First-principles data

r²SCAN+rVV10 run on S₇Sn₅ (P-3m1, #164), (0001) biaxial strain, ε = +1.6% finished: density of states within about 0.4 eV of the Fermi level = 0.342 states/eV per atom, mean in-plane stress, positive in tension = 1.247 GPa
MACE-MPA-0 (machine-learned potential) run on Fe₄MnPd₄Pt₃ (Pmmm, #47), keeping the MnFe₄Pt₃Ni₄ lattice finished: shear modulus (Hill average) = 118.6 GPa, Young's modulus (Hill average) = 313.7 GPa, Poisson's ratio (Hill average) = 0.323, longitudinal speed of sound in a polycrystal = 5.720 km/s, transverse speed of sound in a polycrystal = 2.925 km/s, elastic Debye temperature = 416.3 K
AM05 run on N₂TaW (P-3m1, #164) (remark: doubtful: it includes the strain energy of another functional's geometry) finished: formation energy = -0.9 eV per atom
r2SCAN run on Ca₂In₂Zn (C2/m, #12) finished: density of states within about 0.2 eV of the Fermi level = 0.523 states/eV per atom
HSE06+D3 run on beta-acetonitrile (C₂H₃N), 4 GPa finished: calculated band gap = 7.4 eV
HSE06+D3(BJ) run on C₂H₇N₃O₂ (P-1, #2), 4 GPa finished: calculated band gap = 5.0 eV
r2SCAN run on AlB₂Fe₂ MAB phase, collinear up-up-down state finished: magnetic moment = 0.2 μB per atom; vs measured: AlB2Fe2 (Cmmm): saturation moment per atom = 0.48 μB (2 K, saturation magnetisation)
r²SCAN+rVV10 run on C₈H₄N₂S₂ (P2₁/c, #14) finished: volume = 11 Å³ per atom; vs measured: volume = 11.69 Å³/atom (153 K, diffraction)